Calculated properties

scandium gallium aluminum nitride (ScGaAl₂N₄) (space group Cmmm, orthorhombic) | DFT-r2SCAN | average κ_L at 300 K 13.53 W/m-K | lattice thermal conductivity (κ_xx + κ_yy + κ_zz)/3 at 300 K with one isotope per element 13.59 W/m-K
LiAg3Sr4As4 (space group I-42m) | DFT-PBEsol | Hill-averaged shear modulus G_H 31.04 GPa | polycrystalline Young's modulus (Hill) 77.77 GPa | highest Γ-point phonon frequency of the simulation cell 339.1 cm^-1 | ΔE_mix vs. P4/nmm LiSrAs and P4/nmm AgSrAs -8.495 meV per atom | isotropic Poisson ratio (VRH) 0.253 | isotropic aggregate V_P 4.027 km/s
lithium copper vanadium selenide (LiCu₂VSe₄) (space group P-42m, tetragonal) | BLYP | formation energy per atom -0.72 eV per atom
K₂Na₂OSe (space group P4mm, tetragonal), (100) in-plane biaxial strain of +1.6%, no out-of-plane cell relaxation | DFT-PBEsol (remark: without LO-TO splitting) | top zone-centre optical mode 244 cm^-1
alpha-N (space group Pa-3, cubic) | rev-vdW-DF2 (remark: doubtful: two programs disagree under rev-vdW-DF2) | calculated VBM–CBM gap 7.27 eV [experiment: N2 (Pa-3): optical gap 8.5 eV (film, 6 K, VUV absorption)]
GaHSSi₂ (space group P3m1, trigonal) | DFT (LDA) | formation energy per atom -0.28 eV per atom
Al6PAs2Sb3 (space group P3m1) | M05 | calculated VBM–CBM gap 1.58 eV
As₃Ga₄P (space group Pm, monoclinic) | PET-OMAD-S (machine-learned potential) (remark: without LO-TO splitting) | top zone-centre optical mode 338 cm^-1